formula; symmetry; case; theory; remark; result; lab value
hexagonal cadmium telluride; P6_3mc, no. 186; +0.5% uniaxial strain along [1-100]; PBEsol; -; "energy relative to the unstrained structure 0.087 meV/atom; uniaxial stress (tension positive) 0.204 GPa"; -
ordered Si0.5Ge0.5; P3m1, no. 156; +1.5% uniaxial strain along [0001], other dimensions held; PBEsol; without LO-TO splitting; highest optical phonon frequency at Γ 471 cm-1; Si0.5Ge0.5 (diamond-type random alloy, Fd-3m): highest zone-centre phonon = 490 cm⁻¹ (film, 300 K, Raman scattering)
molybdenum diselenide; P2_1/m, no. 11; -; r²SCAN+D3(BJ); -; "D_calc 6.715 g cm⁻³; average nearest-neighbour interatomic distance 2.534 Å; length of lattice vector a 5.928 Å; length of lattice vector b 3.292 Å; lattice parameter c 12.91 Å; ∠(a, c) of the conventional cell 94.25 °"; MoSe2 (P63/mmc): density = 6.9 g/cm³
LiCuCl2; Pmn2_1, no. 31; -; PET-OMAD-S (machine-learned potential); without LO-TO splitting; highest optical phonon frequency at Γ 367 cm-1; -
W3MoSe6Te2; P3m1, no. 156; +0.75% biaxial strain in the (0001) plane; MACE-MPA-0+D3(BJ) (machine-learned potential); -; "energy relative to the unstrained structure 1.292 meV/atom; mean biaxial stress (tension positive) 1.264 GPa"; -
AgCuCl2; R-3m; at 12 GPa; r2SCAN; -; computed smallest valence-to-conduction band gap at the same k-point 1.051 eV; -
CsCl-type CuZr; -; -; PBE; -; atomic volume 17.5 Å³/atom; -
PtMnSb; I-4m2, no. 119; -; LDA; not the ground state; atomic volume 18.9 Å³/atom; PtMnSb (F-43m): volume = 19.86 Å³/atom (diffraction)